Calculated properties

Task: estimate the SevenNet-l3i5 (machine-learned potential) result for SrCuPbO4 (I4mm) (remark: without LO-TO splitting).
Answer: highest optical phonon frequency at Γ 569 cm^-1

Task: estimate the PBEsol+D3(BJ) result for ordered GaP0.125As0.75Sb0.125 (Pmm2).
Answer: hole effective mass m_h* harmonically averaged over directions 0.071 mₑ

Q: What does MACE-MPA-0 (machine-learned potential) give for B20-type MnGe (ε_biax = +0.75% in the (001) plane)?
A: The cell volume per atom is 14 Å3/atom.

Q: What does SevenNet-l3i5 (machine-learned potential) give for NaGe (Fd-3m)?
A: The cell volume per atom is 23 Å3/atom.

In the lab, Cd2 Mn3 O8 (C2/m) shows a volume of 11.22 Å³/atom (diffraction).
Task: estimate the PBEsol result for Cd2 Mn3 O8 (C2/m).
Answer: cell volume per atom 11 Å3/atom

Q: What does PET-OMat-S (machine-learned potential) give for C2 Cr1 Mo1 (P6_3/mmc)?
A: The softest optical mode frequency at q = 0 (negative if unstable) is 136.7 cm^-1.

Q: What does r2SCAN give for ordered Sr0.5Ca0.5Cd2As2 (C2/m)?
A: The density is 5.809 g/cc, the mean nearest-neighbour distance is 2.791 Å, the unit cell dimension a is 16.55 Å, the length of lattice vector b is 4.447 Å, the unit-cell parameter c is 7.693 Å and the β (conventional cell) is 117.7 deg.

Task: estimate the MACE-MPA-0 (machine-learned potential) result for Ge2 Sr1 Zn2 (I4/mmm) (P = 0.5 GPa).
Answer: cell volume per atom 21 Å3/atom